First-principles data

| Compound | Symmetry | System | Theory | Remark | Result | experimental value |
|---|---|---|---|---|---|---|
| AlB2-type hafnium diboride | No. 191 | - | GGA-PBEsol | - | density of states within about 0.2 eV of the Fermi energy 0.100 states/eV per atom; direction-averaged Drude plasma frequency 4.699 eV; in-plane Drude plasma frequency 4.807 eV; free-carrier plasma energy in the c direction 4.475 eV; direction-averaged resistivity scaling figure of merit (ρ0λ) 22.07 10⁻¹⁶ Ω m²; basal-plane resistivity scaling figure of merit (ρ0λ) 21.01 10⁻¹⁶ Ω m² | - |
| cubic AgW3 | No. 221 | - | r²SCAN | - | cell volume per atom 15.9 A^3/atom | - |
| tetragonal diplatinum silicide | - | at a pressure of 2 GPa | GGA-PBEsol | - | cell volume per atom 15.2 A^3/atom | Pt2Si (I4/mmm) at ambient pressure: volume 15.49 Å³/atom (diffraction) |
| gallium monophosphide | - | - | DFT-LDA | - | theoretical Eg (direct) 1.666 eV | smallest direct gap 2.78 eV (E0 end point of the alloy series) |
| tetragonal BGe2Sc2 | No. 139 | - | DFT-LDA | - | density of states within about 0.2 eV of the Fermi energy 0.536 states/eV per atom | - |
| cubic BrCs4I3 | No. 229 | - | GGA-PBEsol | - | hole effective mass mh* harmonically averaged over directions 0.801 m_0; GH 8.13 GPa; E_VRH 20.25 GPa; maximum phonon frequency at Γ (simulation cell) 74.14 cm⁻¹; CsBr–CsI mixing energy (Pm-3m endmembers as reference) 10.51 meV/atom; Hill-averaged Poisson ratio 0.246 | - |
| cubic InLi2Pd | No. 216 | - | GGA-PBEsol | - | crystallographic density Dx 6.232 g/cm3; average nearest-neighbor distance 2.730 Å; cell parameter a 6.304 Å; average of the 8 shortest interatomic distances from the In site 2.730 Å | - |
| trigonal Al2As2InP | No. 156 | with the lattice vectors of GaAl2PAs2 | PBEsol+D3(BJ) | - | electron band mass 0.32 m_0 | - |
| delafossite CuAlO2 | R-3m | - | PBE+U | - | cell volume per atom 10.4 A^3/atom | volume 10.04 Å³/atom (diffraction) |
| rhombohedral C2HfSi | No. 160 | - | optB88-vdW | - | lowest ω_opt(Γ) (< 0 if imaginary) 142.3 cm⁻¹ | - |
| B2 AgSc | - | - | GGA-PBE | - | density of states within about 0.2 eV of the Fermi energy 0.870 states/eV per atom; average vF 4.298 10⁵ m/s; direction-averaged Drude plasma frequency 4.767 eV; direction-averaged resistivity scaling figure of merit (ρ0λ) 10.93 10⁻¹⁶ Ω m² | - |
| cubic rhenium(VI) oxide | No. 221 | at a pressure of 20 GPa | MACE-MPA-0 (machine-learned potential) | without LO-TO splitting | highest-frequency Γ mode without LO–TO splitting 860 cm⁻¹ | - |